{"compound": "orthorhombic BaTe₂O₆", "space_group": "Cmcm", "method": "HSE06 hybrid DFT", "calculated minimum direct band gap [eV]": 3.97}
{"compound": "layered perovskite Nb₂Ca₂O₇", "space_group": "P2₁", "experiment": "density = 4.39 g/cm³; Nb2Ca2O7 (phase not stated): band gap = 4.3 eV (powder)", "method": "HSE06 hybrid DFT", "calculated minimum direct band gap [eV]": 4.70, "calculated energy gap including spin-orbit interaction [eV]": 4.69, "crystal density [g/cm³]": 4.49, "decomposition energy (negative if stable) [meV atom⁻¹]": -20}
{"compound": "chalcopyrite CuBSe₂", "space_group": "I4̄2d", "method": "HSE06 hybrid DFT", "calculated minimum direct band gap [eV]": 2.39}
{"compound": "orthorhombic Cu₂GeTeS₂", "space_group": "Imm2", "method": "HSE06 hybrid DFT", "calculated minimum direct band gap [eV]": 1.27}
{"compound": "orthorhombic La₃SbO₇", "space_group": "Cmcm", "method": "r²SCANh", "calculated minimum direct band gap [eV]": 4.91, "calculated energy gap including spin-orbit interaction [eV]": 4.57, "crystal density [g/cm³]": 6.57, "decomposition energy (negative if stable) [meV atom⁻¹]": -77}
{"compound": "rhombohedral K₂N₃Br", "space_group": "R3̄m", "method": "HSE06 hybrid DFT", "calculated minimum direct band gap [eV]": 5.26, "crystal density [g/cm³]": 2.08, "decomposition energy (negative if stable) [meV atom⁻¹]": 11}
{"compound": "monoclinic Zr₄Sb₂O₁₁", "space_group": "C2/c", "method": "HSE06 hybrid DFT", "calculated minimum direct band gap [eV]": 4.53}
{"compound": "tetragonal GaHg₂CuSe₄", "space_group": "I4̄", "method": "HSE06 hybrid DFT", "calculated minimum direct band gap [eV]": 0.48, "calculated energy gap including spin-orbit interaction [eV]": 0.39}
{"compound": "zinc-blende BePo", "space_group": "F-43m", "method": "HSE06 hybrid DFT", "calculated minimum direct band gap [eV]": 2.44}
{"compound": "monoclinic ScCuTe₂", "space_group": "C2/m", "method": "HSE06 hybrid DFT", "calculated minimum direct band gap [eV]": 0.88, "calculated energy gap including spin-orbit interaction [eV]": 0.48}
{"compound": "monoclinic FeO", "space_group": "C2/m", "experiment": "FeO (wüstite, NaCl type, Fm-3m): density = 5.7 g/cm³ (iron-deficient Fe1-xO)", "method": "HSE06 hybrid DFT", "calculated minimum direct band gap [eV]": 2.29, "crystal density [g/cm³]": 5.85, "decomposition energy (negative if stable) [meV atom⁻¹]": -11}
{"compound": "monoclinic CdMg₅S₆", "space_group": "C2/m", "method": "HSE06 hybrid DFT", "calculated minimum direct band gap [eV]": 3.09}
{"compound": "tetragonal SnHgK₂Te₄", "space_group": "I4̄2m", "method": "HSE06 hybrid DFT", "calculated minimum direct band gap [eV]": 1.37, "calculated energy gap including spin-orbit interaction [eV]": 0.94}
{"compound": "orthorhombic CuGdBaSe₃", "space_group": "Cmcm", "method": "HSE06 hybrid DFT", "calculated minimum direct band gap [eV]": 2.06}
{"compound": "rhombohedral Al₂Ca₃O₆", "space_group": "R3", "method": "HSE06 hybrid DFT", "calculated minimum direct band gap [eV]": 5.29}
{"compound": "orthorhombic AgNa₄Cl₅", "space_group": "Immm", "method": "HSE06 hybrid DFT", "calculated minimum direct band gap [eV]": 4.73}
{"compound": "Ba2SrUO6", "space_group": "Fm-3m", "method": "HSE06 hybrid DFT", "calculated minimum direct band gap [eV]": 4.23}
{"compound": "monoclinic Sr₂SiS₄", "space_group": "P2₁/m", "experiment": "band gap = 4.35 eV (monoclinic P21/m, powder, diffuse reflectance)", "method": "HSE06 hybrid DFT", "calculated minimum direct band gap [eV]": 4.17}
{"compound": "rhombohedral TaNaN₂", "space_group": "R3̄m", "method": "HSE06 hybrid DFT", "calculated minimum direct band gap [eV]": 2.93}
{"compound": "rhombohedral YFeB₂O₆", "space_group": "R3̄", "method": "HSE06 hybrid DFT", "calculated minimum direct band gap [eV]": 3.96, "crystal density [g/cm³]": 4.21, "decomposition energy (negative if stable) [meV atom⁻¹]": 19}
{"compound": "monoclinic ordered Bi₂Te₀.₅S₂.₅", "space_group": "C2/m", "method": "HSE06 hybrid DFT", "calculated minimum direct band gap [eV]": 1.03}
{"compound": "rhombohedral As₂Te₂Se", "space_group": "R3̄m", "experiment": "As2Te2Se (amorphous): optical gap = 0.83 eV (298 K, glass; edge at 15% transmission, 0.178 cm thick (absorption about 8 cm-1), optical transmission)", "method": "HSE06 hybrid DFT", "calculated minimum direct band gap [eV]": 0.73, "calculated energy gap including spin-orbit interaction [eV]": 0.47}
{"compound": "tetragonal TaRhO₄", "space_group": "I4₁md", "method": "HSE06 hybrid DFT", "calculated minimum direct band gap [eV]": 2.75, "calculated energy gap including spin-orbit interaction [eV]": 2.72}
{"compound": "triclinic ordered Ga₁.₅Al₀.₅O₃", "space_group": "P1̄", "experiment": "Ga1.5Al0.5O3 (alloy, monoclinic beta, C2/m): band gap = 5.15 eV (film, XPS energy loss onset)", "method": "HSE06 hybrid DFT", "calculated minimum direct band gap [eV]": 4.66, "calculated energy gap including spin-orbit interaction [eV]": 4.63, "crystal density [g/cm³]": 5.42, "decomposition energy (negative if stable) [meV atom⁻¹]": 2}
{"compound": "Zn7Pt(O2)8", "space_group": "P-1", "system": "no spin", "method": "r2SCAN meta-GGA", "calculated minimum direct band gap [eV]": 1.90}
{"compound": "orthorhombic SiTe₃", "space_group": "Pnma", "method": "HSE06 hybrid DFT", "calculated minimum direct band gap [eV]": 0.86, "calculated energy gap including spin-orbit interaction [eV]": 0.56}
{"compound": "rhombohedral SiTe", "space_group": "R3m", "experiment": "SiTe (amorphous): optical gap = 1.24 eV (mobility edge to mobility edge transition, pump-probe reflectivity)", "method": "HSE06 hybrid DFT", "calculated minimum direct band gap [eV]": 0.37, "calculated energy gap including spin-orbit interaction [eV]": 0.08}
{"compound": "tetragonal Ga₂MgSiN₄", "space_group": "I4̄2m", "method": "HSE06 hybrid DFT", "calculated minimum direct band gap [eV]": 4.41, "calculated energy gap including spin-orbit interaction [eV]": 4.22}
{"compound": "MnAsSe3", "space_group": "C2/m", "method": "HSE06 hybrid DFT", "calculated minimum direct band gap [eV]": 1.74, "calculated energy gap including spin-orbit interaction [eV]": 1.54}
{"compound": "kesterite SnMgCu₂Se₄", "method": "HSE06 hybrid DFT", "calculated minimum direct band gap [eV]": 0.99, "calculated energy gap including spin-orbit interaction [eV]": 0.91}
{"compound": "wurtzite InP", "experiment": "InP (P63mc): band gap = 1.42 eV (nanostructure, 300 K, photoluminescence)", "method": "r²SCAN+rVV10", "calculated minimum direct band gap [eV]": 1.13}
{"compound": "Zn4Si2O7(OH)2·H2O", "space_group": "Imm2", "method": "HSE06 hybrid DFT", "calculated minimum direct band gap [eV]": 5.47}